In2Ga2P3As [No. 160] by DFT (PBEsol) => volume per atom 23.4 Å³/atom
Cs2SiBrI5 [I4mm] by DFT-LDA => volume per atom 36.5 Å³/atom
YSc5N6 [No. 47], +0.8% biaxial strain in the (001) plane by DFT (PBEsol) => volume per atom 11.9 Å³/atom
Co3NiCu2 [No. 8], -1% uniaxial strain along [010] by MACE-MPA-0 (machine-learned potential) => volume per atom 11.2 Å³/atom
CaCdAsI [No. 25], +1% uniaxial strain along [001] by MACE-MPA-0 (machine-learned potential) => volume per atom 38.6 Å³/atom
Ag3BiO3 [No. 161] by PBE+D3 => volume per atom 16.9 Å³/atom [measured: Ag3BiO3 (I41): volume 15.83 Å³/atom (diffraction)]
BaSrMn2O6 [No. 187], -1.2% uniaxial strain along [1-100] by DFT (PBE) (remark: not the ground state) => volume per atom 13.4 Å³/atom
Cs2ScAgCl6 [No. 123], P4/mmm order with 67% unlike pairs by DFT (PBEsol) => volume per atom 27.9 Å³/atom
W5Ir [No. 65], at 7.5 GPa by DFT (PBEsol) => volume per atom 15.2 Å³/atom
Ca2Hg2CTe [No. 174] by DFT (PBE) => volume per atom 24.6 Å³/atom
MgZn2O3 [No. 156], P3m1 order with 33% unlike pairs by DFT-LDA => volume per atom 11.6 Å³/atom
FeCoNi [No. 156], +2% uniaxial strain along [0001] by DFT (PBEsol) => volume per atom 10.7 Å³/atom